DFT results

Formula & Symmetry & Case & Theory & Remark & Calculated band gap E$_{g}$ [eV] & lab value \\
\hline
tetragonal MgHf$_{4}$N$_{5}$ & #87 & uniaxial ε_[001] = +1.5%, ε$_{⊥}$ = 0 & MS0 & - & 0.0 & - \\
BaAgAsO4 & P-42c & - & hybrid DFT (HSE06) & - & 3.7 & - \\
Ba4Sr3MgGe4 & Pm & on the lattice of Ba4Sr3MgSi4 & WC & doubtful: the gap is so narrow that the bands may be crossed or inverted & 0.0 & - \\
tetragonal Ta$_{3}$Pb & #121 & (110) plane strained biaxially by -3% & DFT (PBEsol) & - & 0.0 & unstrained Ta3Pb (Pm-3n): band gap = 0 eV (a metal, no gap) \\
tetragonal Sr$_{2}$Pd$_{3}$AuBi$_{4}$ & #115 & - & HISS & - & 0.0 & - \\
Fe6Co2PdNi & P4mm & - & DFT (r2SCAN) & - & 0.0 & - \\
cubic Li$_{6}$PO$_{5}$I & #216 & (001) plane strained biaxially by +1% & GW (G0W0@HSE06) & - & 8.3 & - \\
tetragonal MoCoPt$_{6}$ & #123 & - & hybrid DFT (HSE06) & not the ground state & 0.0 & - \\
AlGa4NP4 & P1 & -0.8% biaxial strain in the (001) plane & vdW-DF & - & 1.8 & - \\
monoclinic perfluoropentacene & #14 & (010) plane strained biaxially by -1% & r²SCAN+rVV10 & - & 0.4 & C22F14 (P21/c): band gap = 2.5 eV (film, 10 nm) \\
tetragonal Ba$_{2}$AgCd$_{4}$Al$_{3}$ & #115 & - & hybrid DFT (HSE06) & - & 0.0 & - \\
Hf3IrAu2Al3 & P-62m & at 4 GPa & DFT (r2SCAN) & - & 0.0 & - \\
monoclinic ZrPtS$_{3}$Se & #6 & - & evGW0@r²SCAN & - & 1.7 & - \\
tetragonal germanium disulfide & #122 & +3% axial strain in the [001] direction & RS-DDH & - & 4.1 & unstrained GeS2 (amorphous): optical gap = 3.07 eV \\
monoclinic Ag$_{7}$Zn$_{3}$ & #12 & - & SOGGA11 & - & 0.0 & - \\
monoclinic Ga$_{4}$Ge$_{4}$Te$_{3}$S & #6 & - & HSE12 & - & 1.2 & - \\